DFT results

- Y2O2Te (I4/mmm), on the lattice of La2O2Te: HSE calculated minimum vertical band gap 2.590 eV
- BaAl2O4 (P6322), +5.4% shear strain between [1-100] and [0001]: DD-PBE0 calculated band-gap energy 7.4 eV [measured: BaAl2O4 (P63): optical gap 6.5 eV (roughly, at 10 K, by ultraviolet excitation spectroscopy, on a powder)]
- PoTeSe4 (P2/m): DFT-LDA isotropic shear modulus μ (Hill approximation) 18.62 GPa, E_Hill 48.18 GPa, maximum phonon frequency at Γ (simulation cell) 210.0 cm⁻¹, ΔH_mix relative to TeSe₂ (R-3m) and PoSe₂ (R-3m) 1.608 meV atom⁻¹, Hill-averaged Poisson ratio 0.294
- Ti₃W (Cmmm): r²SCAN DOS near E_F (about ±0.2 eV) 1.746 states/eV per atom, average Fermi velocity 2.427 10⁵ m/s, isotropically averaged Drude plasma energy 4.880 eV, product of resistivity and electron mean free path, averaged over directions 6.732 10⁻¹⁶ Ω m²
- AgBS₂ (C2/c), -3% (001) biaxial strain, out-of-plane dimension fixed: ωB97X calculated band-gap energy 7.2 eV
- BaLi₂Sb₂Sr (P-4m2): HSE calculated band-gap energy 2.1 eV
- ZnO2 (Pa-3), +1% biaxial strain in the (110) plane, other dimensions held: PBEsol+D3 E(ε) − E(0) 2.572 meV atom⁻¹, average in-plane stress (tensile positive) 4.207 GPa
- Ba2Rh2Si3Ge3 (C2), -1.5% uniaxial strain along [001]: r²SCAN lowest zone-center optical phonon frequency (negative if imaginary) 79.36 cm⁻¹
- Sc4HfTiIr6 (C2/m), +1% biaxial strain in the (100) plane: HSE calculated band-gap energy 0.0 eV
- Al₂In₂P₃Sb (Amm2): HISS calculated band-gap energy 1.6 eV
- AlCuIr₂ (Fm-3m): GGA-PBEsol bulk modulus B 255 GPa
- 2H-S₂Ta, +3% axial strain in the [1-100] direction: r2SCAN+D3(BJ) calculated band-gap energy 0.0 eV
- ordered LuTe₀.₅S₀.₅ (R3m), at the lattice parameters of Sc₂TeS: GGA-PBEsol DOS near E_F (about ±0.2 eV) 0.118 states/eV per atom
- HfSe₄Sn (Cmmm): MACE-MPA-0 (machine-learned potential) atomic volume 27 A^3/atom
- AlInO₆Y₂ (Cm), (100) in-plane biaxial strain of -1%: HSE atomic volume 13 A^3/atom
- AlSb₂Ti₆ (P-62m): SevenNet-l3i5 (machine-learned potential) (remark: doubtful: it relaxed to a cell whose proportions differ from the given one's by over 8%) atomic volume 18 A^3/atom